| Compound | Space group | Case | Method | Cell volume per atom [Å³/atom] | lab value |
|---|---|---|---|---|---|
| GeCO4 | #216 | - | GGA-PBEsol | 15.0 | - |
| AuTe2I | #51 | - | SevenNet-l3i5 (machine-learned potential) | 32.6 | volume 30.24 Å³/atom (diffraction) |
| RuNiGeSi | #6 | -3% (001) biaxial strain | MACE-MPA-0 (machine-learned potential) | 13.3 | - |
| GeSi3 | #10 | - | SevenNet-0 (machine-learned potential) | 21.1 | - |
| MnFeNi6 | #123 | +0.5% (100) biaxial strain | MEAM (force field) | 11.3 | - |
| MnNi3F8 | #10 | -2.4% (001) biaxial strain | GGA-PBEsol | 11.1 | - |
| BaAgAs | #194 | +3% (10-10) biaxial strain | r2SCAN meta-GGA | 29.0 | unstrained BaAgAs (P63/mmc): volume 27.32 Å³/atom (diffraction) |
| half-Heusler titanium cobalt antimonide | - | +2.4% strain applied along the [110] axis | DFT-LDA | 16.3 | - |
| HfW2VSi4 | #6 | - | GGA-PBEsol | 14.4 | - |
| HfZrS2Se2 | P-3m1 | - | PBE+D3(BJ) | 22.9 | - |
| InAlP2 | #156 | - | GFN1-xTB (tight binding) | 23.8 | - |
| olivine-type CaMnSiO4 | - | - | PBE+U | 13.2 | - |
| cubic spinel zinc indate | - | -0.5% (001) biaxial strain | GGA-PBE | 13.2 | - |
| CoNi4Si10 | #87 | at p = 10 GPa | GFN1-xTB (tight binding) | 13.5 | - |
| Cd5S3SeTe | Imm2 | - | GGA-PBE | 28.7 | - |
| SnPtS4 | #10 | at p = 2 GPa | vdW-DF-cx | 19.2 | - |
| HfWO5 | #25 | +1% (001) biaxial strain | r2SCAN meta-GGA | 14.3 | - |
| β-CoGa | - | - | PW91 | 12.0 | volume 11.98 Å³/atom (diffraction) |
| RbCuCrN2 | #115 | - | GGA-PBEsol | 15.6 | - |
| Fe15Co | Pm-3m | - | PET-OMat-S (machine-learned potential) | 11.5 | - |
| PtNi3GeSi3 | Pm | +1.5% biaxial strain in the (001) plane | GGA-PBEsol | 13.1 | - |
| iron selenide (FeSe) | #194 | - | DFT-LDA | 14.7 | volume 17.06 Å³/atom (diffraction) |
| Au3Fe | C2/m | - | GGA-PBE | 16.7 | - |
| NbZrGe2O8 | P-4m2 | at 4.5 GPa | GGA-PBEsol | 10.2 | - |
| Sc3InN4 | #65 | -1% strain applied along the [001] axis | GGA-PBE | 11.8 | - |
| cubic strontium titanate | - | -4.5% strain applied along the [111] axis | DFT-LDA | 11.3 | unstrained SrTiO3 (Pm-3m): volume 11.91 Å³/atom (diffraction) |
| ErZn5 | P6/mmm | - | GGA-PBE | 17.5 | volume 17.54 Å³/atom (diffraction) |
| L12 Pt3In | - | - | GGA-PBE | 16.6 | volume 15.86 Å³/atom (diffraction) |
| CoNi2Cu2 | #166 | -0.5% (10-10) biaxial strain | EAM (force field) | 11.2 | - |
| cadmium metastannate (CdSnO3) | #155 | - | SevenNet-l3i5 (machine-learned potential) | 13.5 | - |
| indium oxide (In2O3) | #62 | - | SevenNet-0 (machine-learned potential) | 12.9 | In2O3 (R-3c): volume 12.61 Å³/atom (diffraction) |
| Ga8Se5S3 | #8 | - | r2SCAN+D3(BJ) | 23.4 | - |